Formula; Space group; System; Theory; Remark; Result; lab value
Ga7P2As3Sb2; Cm; at 2 GPa; r2SCAN; -; volume 23.0 Å³/atom; -
ZnHg2SSe2; P3m1; at 1.5 GPa; PBEsol; -; volume 20.2 Å³/atom; -
tetragonal ZnV2O4; -; at 2 GPa; PET-OMat-S (machine-learned potential); -; volume 11.1 Å³/atom; ZnV2O4 (Fd-3m) at ambient pressure: volume = 10.62 Å³/atom (diffraction)
MnPtRuSn; F-43m; at 4 GPa; PET-OMat-S (machine-learned potential); -; volume 15.6 Å³/atom; -
Pb3SnSe2Te2; P4/mmm; -; PBEsol; -; volume 30.4 Å³/atom; -
D03 Fe3Al; -; -3.6% uniaxial strain along [111], other dimensions held; PBEsol+DMFT; -; "largest lasting moment of a d shell in the paramagnet 2.145 μB; largest instantaneous moment of a d shell 2.494 μB"; -
CdHgS2; Pna21; -0.75% biaxial strain in the (001) plane; r2SCAN; -; computed band gap 0.71 eV; -
Pt4RhCu5; C2/m; -; SevenNet-l3i5 (machine-learned potential); -; bulk modulus 178 GPa; -
Li3AcSb2; P-3m1; -; r2SCAN; -; mean electron mass 0.28 m_e; -
Li2AgAsI6; R-3; at 4 GPa; SevenNet-l3i5 (machine-learned potential); -; volume 28.3 Å³/atom; -
alpha-tetrathiafulvalene (C6H4S4); P21/c; at 6 GPa; DD-r2SCANH; -; computed band gap 2.06 eV; -
Nb2TaMo6; C2/m; -4.5% uniaxial strain along [100]; PET-OMat-S (machine-learned potential); -; "energy relative to the unstrained cell 24.15 meV/atom; uniaxial stress, positive in tension -11.29 GPa"; -
fct FePt; -; +4.5% shear strain between [110] and [001]; r2SCAN; -; "density of states within about 0.2 eV of the Fermi level 0.618 states/eV per atom; mean Fermi velocity 5.309 10⁵ m/s; spin polarisation near the Fermi level -55.11 %; largest spin moment on one atom 3.244 μB; energy relative to the unstrained cell 8.478 meV/atom; shear stress 4.555 GPa"; FePt (P4/mmm): ordered moment = 2.8 μB (for Fe, by neutron diffraction, on a bulk sample)
Co4AgPd; P4/mmm; -; optB88-vdW; doubtful: it includes the strain energy of another functional's geometry; energy of formation 0.19 eV/atom; -
C10H12Sb2O4; P-1; -; r2SCAN+D4; -; computed smallest direct gap 3.926 eV; -
SnClI; Pnma; -0.5% uniaxial strain along [010]; r2SCAN+rVV10; -; "longest distance from Sn to its first shell of neighbours 3.075 Å; mean transverse strain 0.293 %"; -
InNbO4; P2/c; +0.8% uniaxial strain along [100]; PBEsol; -; volume 12.1 Å³/atom; unstrained InNbO4 (P2/c): volume = 11.96 Å³/atom (diffraction)
HfZn7; Fm-3m; -; PET-OMAD-S (machine-learned potential); -; "shear modulus (Hill average) 31.68 GPa; Young's modulus (Hill average) 85.85 GPa; elastic constant C11 120.6 GPa; elastic constant C12 87.58 GPa; elastic constant C44 48.95 GPa; Poisson's ratio (Hill average) 0.355"; -
TlCrO2Cl2; Pmm2; spins ferromagnetic; PBEsol; -; largest spin moment on one atom 3.060 μB; -
In6WO12; R-3; +3.6% uniaxial strain along [0001], other dimensions held; TPSS; -; "hole mass (harmonic mean over directions) 6.988 m_e; energy relative to the unstrained cell 11.44 meV/atom; uniaxial stress, positive in tension 8.311 GPa"; -
Zn7BeSe7Te; P3m1; -; HSE06; -; volume 23.1 Å³/atom; -
Al7PSb6; I-4m2; +1% uniaxial strain along [100]; r2SCANh; -; computed smallest direct gap 1.561 eV; -
WSn2S6; R-3; -; MS-B86bl; doubtful: it includes the strain energy of another functional's geometry; energy of formation -0.29 eV/atom; -
Ta5Nb3N8; Amm2; -; r2SCAN; -; bulk modulus 349 GPa; -
YTi2Al4; I4/mmm; -; PBEsol+DMFT; -; "largest lasting moment of a d shell in the paramagnet 0.348 μB; largest instantaneous moment of a d shell 1.681 μB; mass enhancement of the quasiparticles 1.211"; -
Ga2Al2NAs3; P3m1; -; PBEsol+D3(BJ); doubtful: it includes the strain energy of another functional's geometry; energy of formation -0.31 eV/atom; -
PuSn3; Pm-3m; -; HSE06; not the ground state; net moment 1.39 μB/atom; -
V3Fe2Pt; P3m1; -; PBEsol; -; net moment 0.18 μB/atom; -
ZrMoVN3; Imm2; -; HSE06; -; density of states within about 0.2 eV of the Fermi level 0.411 states/eV per atom; -
Xe; Fmmm; -; DD-r2SCANH; -; extinction coefficient at 589 nm 0.000; -
Ba2AlNbO6; Fm-3m; -; HSE06; doubtful; hole mass (harmonic mean over directions) 1.179 m_e; -
Rb2PbSb2; Ibam; -; BEEF-vdW; -; volume 47.9 Å³/atom; -